DFT-LDA predicts that rock-salt lead monoselenide (Fm-3m) has a volume of 28 Å³/atom. In experiments on it, the volume is 28.67 Å³/atom (298 K, diffraction).
GGA-PBEsol predicts that β-strontium carbodiimide (R-3m) has a volume of 17 Å³/atom. When it is measured, the volume is 17.12 Å³/atom (293 K, diffraction).
GGA-PBE predicts that akimotoite (magnesium metasilicate) (at a pressure of 9 GPa) has a volume of 9 Å³/atom. Experimentally, MgSiO3 (R-3) at ambient pressure has a volume of 8.75 Å³/atom (diffraction).
optB88-vdW gives NaInSe2 (R-3m) a volume of 25 Å³/atom. In the lab, it shows a volume of 23.79 Å³/atom (diffraction).
GGA-PBE gives α-cristobalite germanium(IV) oxide (P4_12_12) a volume of 16 Å³/atom. When GeO2 (P42/mnm) is measured, the volume is 9.22 Å³/atom (diffraction).
GFN1-xTB (tight binding) gives rock-salt titanium(III) nitride (Fm-3m) a volume of 9 Å³/atom. In experiments on it, the volume is 9.51 Å³/atom (diffraction).
PBE+D3(BJ) predicts that 3C-SiC (F-43m) has a volume of 10 Å³/atom. Experimentally, it has a volume of 10.35 Å³/atom (diffraction).
MACE-MPA-0 (machine-learned potential) gives LaNi2Si2 (I4/mmm) a volume of 17 Å³/atom.
Stillinger-Weber (force field) gives Cd3HgS4 (P-43m) a volume of 25 Å³/atom.
GGA-PBEsol predicts that O3-NaRhO2 (R-3m) has a volume of 11 Å³/atom. Experiment gives it a volume of 10.75 Å³/atom (diffraction).
PBE+D3 predicts that K2HgO2 (I4/mmm) has a volume of 22 Å³/atom. In the lab, it shows a volume of 21.47 Å³/atom (diffraction).
PW91 gives rock-salt scandium(III) nitride (+1.5% isotropic strain within the (001) plane) a volume of 12 Å³/atom. In the lab, unstrained ScN (Fm-3m) shows a volume of 10.94 Å³/atom (diffraction).
DFT-LDA predicts that RuAl (ruthenium monoaluminide) (P6_3/mmc) has a volume of 13 Å³/atom. In experiments on RuAl (Pm-3m), the volume is 13.39 Å³/atom (diffraction).
GGA-PBE predicts that ordered Ta0.5Nb0.5N (P-6m2) has a volume of 11 Å³/atom.
GGA-PBEsol predicts that K3BrO (Pm-3m) has a volume of 28 Å³/atom.
PET-MAD-S 1.6 (machine-learned potential) gives tetragonal diplatinum silicide (-1.5% isotropic strain within the (001) plane) a volume of 15 Å³/atom. In the lab, unstrained Pt2Si (I4/mmm) shows a volume of 15.49 Å³/atom (diffraction).
PET-OMat-S+D3(BJ) (machine-learned potential) predicts that LuBi2O4I (P4/mmm) has a volume of 18 Å³/atom. When it is measured, the volume is 17.89 Å³/atom (diffraction).
DFT-LDA gives powellite (calcium molybdenum oxide) a volume of 12 Å³/atom. Measurements on CaMoO4 (I41/a) find a volume of 12.98 Å³/atom (diffraction).
PET-OMAD-S (machine-learned potential) gives YAlN2 (P3m1) a volume of 14 Å³/atom.
DFT-LDA gives AlB2-type ScB2 (P6/mmm) (at 15 GPa) a volume of 9 Å³/atom. As measured, ScB2 (P6/mmm) at ambient pressure has a volume of 10.08 Å³/atom (diffraction).
r²SCAN predicts that L12 Ag3In (-0.5% isotropic strain within the (001) plane) (remark: doubtful: the k-mesh, or the interpolation on it, may be too coarse) has a volume of 18 Å³/atom. In the lab, unstrained Ag3In (Pm-3m) shows a volume of 17.79 Å³/atom (diffraction).
MACE-MPA-0 (machine-learned potential) gives ordered Ta0.5Nb0.5P (P-6m2) a volume of 15 Å³/atom.
r²SCAN predicts that D022 niobium trialuminide has a volume of 16 Å³/atom.
PET-OMat-S (machine-learned potential) gives B1 strontium monoselenide a volume of 31 Å³/atom. When it is measured, the volume is 30.23 Å³/atom (diffraction).